Computed values

Formula & Symmetry & System & measured & Theory & Remark & Result \\
\hline
ordered Ca$_{2}$SnSe$_{0.5}$S$_{3.5}$ & Pm & - & - & r2SCANh & - & theoretical smallest direct gap 1.710 eV \\
PdCuGa2 & Fm-3m & - & - & vdW-DF2 & - & density of states within about 0.2 eV of the Fermi level 0.432 states/eV per atom; mean Fermi velocity 7.694 10⁵ m/s; elastic constant C11 58.44 GPa; elastic constant C12 66.38 GPa; elastic constant C44 -3.08 GPa \\
Cl$_{6}$Cs$_{2}$Hf & Fm$\bar{3}$m & - & - & r2SCAN+D3(BJ)-ATM & - & mean electronic relative permittivity 2.824; long-wavelength refractive index (mean over directions) 1.681; birefringence (extraordinary less ordinary index) 0.000 \\
ordered Mg$_{0.25}$Zn$_{0.75}$Cl$_{2}$ & C2 & - & - & DFT-PBEsol & - & formation energy -1.34 eV per atom \\
CaCsP & P4/nmm & +1% isotropic strain within the (001) plane & - & r2SCAN+D4 & - & volume 35.0 Å³ per atom \\
Au$_{2}$HgSe$_{4}$Si & I$\bar{4}$2m & - & - & DFT-r2SCAN & - & density 7.639 g/cm³; mean distance to the nearest neighbour 2.435 Å; lattice constant a 5.935 Å; lattice constant c 11.58 Å; mean distance from Au to its 4 nearest neighbours 2.597 Å \\
TiSiC2 & P3m1 & -1% uniaxial strain along [0001] & - & DFT-HSE06 & - & volume 11.5 Å³ per atom \\
AgCuHgSe$_{4}$Si & I$\bar{4}$ & - & - & PET-OMat-S (machine-learned potential) & - & formation energy -0.27 eV per atom \\
zincblende BeSe & F$\bar{4}$3m & +3% biaxial strain parallel to (001), zero out-of-plane strain & - & GFN1-xTB (tight binding) & - & energy relative to the unstrained cell 18.62 meV/atom; mean in-plane stress, positive in tension 5.487 GPa \\
Cu & Fm$\bar{3}$m & shear strain of +3.6% between the [001] and [110] directions & - & GFN1-xTB (tight binding) & - & energy relative to the unstrained cell 1.819 meV/atom; shear stress 1.098 GPa \\
InPtRh$_{2}$ & I4/mmm & - & - & PET-MAD-S 1.6 (machine-learned potential) & - & elastic constant C44 103.8 GPa; Poisson's ratio (Hill average) 0.344; longitudinal speed of sound in a polycrystal 4.633 km/s; transverse speed of sound in a polycrystal 2.259 km/s; elastic Debye temperature 303.4 K \\
α-ThSi2-type Ge$_{2}$La & - & +0.5% strain applied along the [001] axis & - & DFT-HSE06 & - & volume 24.0 Å³ per atom \\
ordered Sc$_{0.5}$Ga$_{0.25}$Al$_{0.25}$N & I$\bar{4}$ & +2.4% isotropic strain within the (001) plane & - & DFT-r2SCAN & - & volume 12.7 Å³ per atom \\
ordered SrAl$_{1.5}$Ga$_{0.5}$S$_{2}$Se$_{2}$ & Pm & - & - & PBEsol+D3(BJ) & doubtful & electron effective mass 0.67 electron masses \\
AgCuGeS$_{4}$Zn & I$\bar{4}$ & - & - & DFT-r2SCAN & - & electron effective mass 0.16 electron masses \\
Ba$_{3}$BiO & Pm$\bar{3}$m & - & - & PET-OMAD-S (machine-learned potential) & - & bulk modulus 38 GPa \\
AuInZr & P$\bar{6}$m2 & - & - & PET-OMAD-S (machine-learned potential) & - & volume 19.7 Å³ per atom \\
AsK$_{2}$O$_{8}$PSr$_{2}$ & Amm2 & - & - & MACE-MPA-0 (machine-learned potential) & - & bulk modulus 59 GPa \\
ordered SrMo$_{2}$Si$_{0.5}$Ge$_{1.5}$C & I4mm & - & - & DFT-PBEsol & - & formation energy -0.31 eV per atom \\
AgAu$_{2}$BrSe$_{3}$Te & Cm & - & - & DFT-HSE06 & doubtful: it relaxed to a cell whose proportions differ from the given one's by over 8% & theoretical band gap 1.73 eV \\
CdHfO$_{3}$ & Cmcm & - & - & MACE-MPA-0 (machine-learned potential) & - & volume 12.6 Å³ per atom \\
CaSc2TiO6 & R3 & - & - & r2SCAN+D3(BJ)-ATM & doubtful & electron effective mass 4.70 electron masses \\
AsMg$_{2}$Pd$_{3}$ & R$\bar{3}$m & - & - & rev-vdW-DF2 & - & volume 16.8 Å³ per atom \\
scheelite-type O$_{4}$VY & - & -3% isotropic strain within the (100) plane & unstrained O4VY (I41/a): highest zone-centre phonon = 828 cm⁻¹ (Raman scattering) & DFT-PBEsol & without LO-TO splitting & highest zone-center phonon 859 cm⁻¹ \\